First-principles data

In the lab, BeS (F-43m) shows a bulk modulus of 105 GPa. zinc blende BeS (space group F$\bar{4}$3m) was studied in GGA-PBEsol, where its incompressibility equals 97 GPa.